DFT results

Compound, Space group, System, Method, Remark, Result, experimental value
ordered Na4.5Li1.5Fe3P4O16, R3, -, r2SCAN+U, the magnetic order is undecided, net moment 0.00 μB per atom, -
BiAsO3, P21/c, -, r2SCAN+D4, -, static permittivity 17.9, -
C10H17, P-1, -, HSE06+D3, -, computed least direct gap 3.76 eV; density 1.07 g/cm³; energy above competing phases 78 meV/atom, -
WPt3, P63/mmc, -, r²SCAN, -, shear modulus 111 GPa; Young's modulus 297 GPa, -
ordered Hg0.5Zn0.5S, I-42d, (102) surface plane, r²SCAN, -, surface energy 0.37 J/m², -
La3GeSe2, Immm, -, r2SCAN+rVV10, -, density 6.15 g/cm³; energy above competing phases -6 meV/atom; cohesive energy 5.61 eV/atom; states at Fermi level 0.33 per eV per atom, -
Tl3InSb2Te2Se4, P3m1, -, HSE06, -, computed least direct gap 0.23 eV, -
Ac2Ag3Al5, P4mm, -, r²SCAN, -, resistivity at 300 K of a square wire 8 nm wide in r2SCAN 36.9 μΩ cm, -
Mn2Ru(CN)6, P-31m, -, HSE06, -, computed least direct gap 4.61 eV; computed band gap with spin-orbit coupling 4.51 eV, -
KBaBiUO7, Imma, -, HSE06, -, computed band gap 2.74 eV, -
CuSi2P3, Cc, -, HSE06, -, energy of formation -0.27 eV per atom, -
Y2NBrF, P-3m1, -, rev-vdW-DF2, -, computed band gap 0.00 eV, -
LaIr3B2, P6/mmm, -, revTPSS, -, volume 13.7 Å³ per atom, volume 13.82 Å³/atom (diffraction)
TlCu3In6SiTe13, P1, (10-1) surface, r2SCAN+rVV10, -, surface energy 0.41 J/m², -
brannerite-type MnV2O6, C2/m, -, "PBEsol+U, of the electrons alone, at long wavelengths", -, birefringence 0.303; refractive index 2.558, -
CaMgN2, R-3m, -, r²SCAN, -, volume 13.7 Å³ per atom, -
K2NaSb, F-43m, -, HSE06, -, computed band gap 1.44 eV, -
CaV2O6, C2/m, -, "r2SCAN+U, of the electrons alone, at long wavelengths", -, birefringence 0.358; refractive index 2.162, -
Bi2SnTe4, R-3m, -, r2SCAN+rVV10, -, bulk modulus 32 GPa, bulk modulus 35 GPa (synchrotron powder XRD in a diamond anvil cell)
LiCu2O3, Immm, -, r2SCAN+U+rVV10, -, density 5.81 g/cm³; energy above competing phases 31 meV/atom; states at Fermi level 0.11 per eV per atom, -
Cu6Zn6Al, I4/mmm, -, r²SCAN, -, volume 12.6 Å³ per atom, -
Li2BeSiO4, P21/c, (010) surface plane, r²SCAN, -, surface energy 0.72 J/m², -
WTe2, P63/mmc, -, r2SCAN with independent particles and HSE06's gap, -, spread of the onset of absorption between polarisations 0.15 eV; electronic permittivity by independent particles 15.84; limiting solar efficiency of a film 500 nm thick 19.2 %; absorption coefficient at 589 nm 25.37 per μm, -
CuVO2, R-3m, temperature: 300, "Boltzmann equation in PET-OMat, on a structure that the potential relaxed and DFT didn't", -, "mean lattice thermal conductivity at 300 K by the Boltzmann equation in a learned potential 16.52 W/(m K); lattice thermal conductivity in its best direction at 300 K by the Boltzmann equation in a learned potential 23.55 W/(m K); lattice thermal conductivity in its worst direction at 300 K by the Boltzmann equation in a learned potential 13.01 W/(m K); ratio of the best direction's lattice thermal conductivity to the worst's at 300 K by the Boltzmann equation in a learned potential 1.81; mean lattice thermal conductivity with one isotope of each element at 300 K by the Boltzmann equation in a learned potential 16.64 W/(m K); mean width of the phonons, as a share of their frequency, at 300 K by the Boltzmann equation in a learned potential 5.51 %", -